Q: What does DFT-PBE give for SmLuO3 in Cm?
A: The volume is 14.2 Å3/atom.

Q: What does r2SCAN+U give for Mn3Fe2VO8 in R3m?
A: The volume is 11.2 Å3/atom.

Q: What does DFT-r2SCAN give for LuMnCo in Imma?
A: The volume is 16.1 Å3/atom.

Task: estimate the r2SCAN+rVV10 result for ordered Rb0.5Li0.5MnP in P-3m1.
Answer: volume 20.3 Å3/atom

Task: estimate the DFT-r2SCAN result for Li2MnCl4 in Imma.
Answer: volume 20.5 Å3/atom

Q: What does DFT-r2SCAN give for RbCuZnS2 in I-4m2?
A: The volume is 21.0 Å3/atom.

Task: estimate the DFT-r2SCAN result for MgCN2 in I-42d.
Answer: volume 7.6 Å3/atom

Task: estimate the DFT-PBE result for Ce3B14 in Cmmm.
Answer: volume 10.6 Å3/atom

Q: What does r2SCAN+U give for La2MnVO6 in P2_1/c?
A: The volume is 12.5 Å3/atom.

Q: What does r2SCAN+rVV10 give for Ca2Ni5Ga in P-3m1?
A: The volume is 16.9 Å3/atom.

Q: What does DFT-r2SCAN give for NdZn in Cmcm?
A: The volume is 25.1 Å3/atom.
In the lab, NdZn (Pm-3m) shows a volume of 24.45 Å³/atom (diffraction).

Task: estimate the DFT-r2SCAN result for TlGaO2 in I-42d.
Answer: volume 16.0 Å3/atom

Task: estimate the r2SCAN+U result for NaMn2ScO4 in Cmmm.
Answer: volume 11.2 Å3/atom

Q: What does DFT-r2SCAN give for Sc5OsSb3 in P6_3/mcm?
A: The volume is 21.8 Å3/atom.

Task: estimate the DFT-r2SCAN result for CsCdI3 in Pm-3m.
Answer: volume 42.8 Å3/atom

Task: estimate the DFT-PBE result for BiCdO2Cl in P2_1/m.
Answer: volume 20.8 Å3/atom
In experiments on it, the volume is 18.65 Å³/atom (293 K, diffraction).